First-principles data

Crystal; Space group; Theory; Result; expt.
CsCu2IBr2; Cmcm; r²SCAN; magnetic moment 0.0 μB/atom; -
cubic AlLiK2F6; Fm-3m; G0W0@r²SCAN, before the exciton; theoretical band gap by G0W0, before the exciton 13.03 eV; -
OsW2B2; Immm; r²SCAN; "shear modulus 174.4 GPa; Young's modulus 450 GPa"; -
CuNaF5; P21; r²SCAN; volume 12 Å³/atom; -
PbTl2Te2; R-3m; a fit to the RPA's screening (on r²SCAN's bands); inverse range of the screening 1.12 Å⁻¹; -
Ca(OH)2·5H2O; P1; r²SCAN+D3; magnetic moment 0.0 μB/atom; -
CrTiB4; Pbam; r²SCAN; theoretical band gap 0.0 eV; -
cubic double perovskite BiYBa2O6; -; GGA-PBE; volume 16 Å³/atom; volume 15.73 Å³/atom (diffraction)
Ni4FeZr; F-43m; r²SCAN; magnetic moment 0.7 μB/atom; -
SrCa2Br6; Pbcn; r²SCAN+rVV10; theoretical band gap 5.3 eV; -
FeCrO4(OH); C2/c; r²SCAN+U; "density 3.16 g/cm³; energy above competing phases 8 meV/atom"; -
delafossite FeCuO2; R-3m; GGA-PBE; magnetic moment 0.0 μB/atom; saturation moment per atom 1.25 μB (delafossite, rhombohedral, powder, in a saturating field, 8 K, pulsed-field magnetization)
Ta2CeO6; P-1; GGA-PBE; magnetic moment 0.1 μB/atom; -
BeSiO3; Cc; r²SCAN; "shear modulus 75.4 GPa; Young's modulus 180 GPa"; -
TlPaF6; Cmme; r²SCAN; volume 18 Å³/atom; -
CaK2As2O7; C2/c; r²SCAN; "density 3.39 g/cm³; energy above competing phases -28 meV/atom; cohesive energy 4.52 eV/atom"; -
CaGeSi3; R3m; r²SCAN; "density 3.02 g/cm³; energy above competing phases 28 meV/atom; cohesive energy 4.27 eV/atom; states at Fermi level 0.06 per eV per atom"; -
β-SbO2; -; PBEsol, fully quasi-harmonic; mean linear thermal expansion at 300 K in the full quasi-harmonic approximation by PBEsol 9.9 10⁻⁶/K; -
NaMnZr2F11; C2/m; GGA-PBE; volume 15 Å³/atom; volume 14.37 Å³/atom (293 K, diffraction)
Mn5Li11SbO18; C2; r²SCAN+U; "density 4.13 g/cm³; energy above competing phases 16 meV/atom"; -
monoclinic HfO2; P21/c; HSE; theoretical least direct gap 5.76 eV; smallest direct gap 5.61 eV (monoclinic, powder, 300 K, diffuse reflectance)
KFeO3; R-3; r²SCAN; "density 3.65 g/cm³; cohesive energy 4.27 eV/atom"; -
LiNbVF6; P42nm; r²SCAN+rVV10; volume 11 Å³/atom; -
FeLa2LiO6; R-3; r²SCAN; "largest atomic moment 2.37 μB; magnetisation 0.00 T; lead of parallel spins over the best other order -12 meV per magnetic atom"; -
Sn2SrAs2; R-3m; GGA-PBE; volume 29 Å³/atom; volume 27.27 Å³/atom (diffraction)
Cd; P-3m1; r²SCAN; "density 8.10 g/cm³; energy above competing phases 41 meV/atom; cohesive energy 1.03 eV/atom; states at Fermi level 0.31 per eV per atom"; "Cd (P63/mmc): cohesive energy 27 kcal/mol (atomization energy); Cd (hcp, P63/mmc): density 8650 kg/m³ (293 K)"
TlAuF4; I4/mcm; r²SCAN; volume 18 Å³/atom; -
RbZnSb; P4/nmm; r²SCAN+rVV10; formation energy -0.4 eV/atom; -
Mn2CsAsPo; C2/m; r²SCAN+rVV10; "largest atomic moment 4.08 μB; magnetisation 0.00 T; lead of parallel spins over the best other order -354 meV per magnetic atom"; -
In3Pd4Gd; Im-3m; r²SCAN; volume 19 Å³/atom; -
CoCuYBaO5; P4/mmm; r²SCAN+rVV10; theoretical band gap 0.0 eV; -
InNa; Fd-3m; GGA-PBE; formation energy -0.2 eV/atom; -